Formula  Symmetry  System  Functional  Remark  Result  expt.
Na2BeB2O5  C2/c  -  r²SCAN  -  average volume per atom 10 Å3/atom  volume 10.51 Å³/atom (293 K, diffraction)
G-phase Hf6Ni16Ge7  -  -  r²SCAN  -  bulk modulus B 199 GPa  -
marcasite-type ruthenium diantimonide  -  (101) surface  r²SCAN  -  work function φ 4.7 eV  -
CrSi2-type HfSn2  -  (11-20) surface  r²SCAN  -  work function φ 4.1 eV  -
Ca1 Ga4 O7  C2/c  -  a search for surface states (r2SCAN)  may differ on a face or cut of like energy  calculated intrusion of empty surface bands into the bulk gap 0.00 eV; calculated in-gap extent of occupied surface states above the bulk VBM 0.46 eV; calculated energy range of the band gap covered by surface states 0.46 eV  -
K1 Te10 Ti5  P-1  -  r2SCAN+rVV10  -  average volume per atom 34 Å3/atom  -
Bi1 La3 O6  R-3  (0001) surface  DD-RSH-CAM, as a correction to r2SCAN  -  DD-RSH-CAM ionization potential 4.40 eV; E_vac − E_CBM (DD-RSH-CAM) -0.25 eV  -
Al1 Mg1 Pd1  Imma  -  r²SCAN  -  formation energy per atom -0.6 eV/atom  -
gallium telluride  I4/mmm  -  the RPA on two polymorphs (on r2SCAN's orbitals)  -  E_RPA − E_RPA(other polymorph) 231 meV per atom  -
Be2 In1 Zr2  P4/mbm  NM calculation  r²SCAN  -  formation energy per atom -0.3 eV/atom  -
SrPd2Ga3  Cmcm  (100) surface  r²SCAN  -  r2SCAN energy change on adsorption of H2S without dissociation -0.57 eV  -
Ga1 O3 V1  P-1  -  r2SCAN+U  -  shear modulus G 70 GPa; Young's modulus of elasticity 185 GPa  -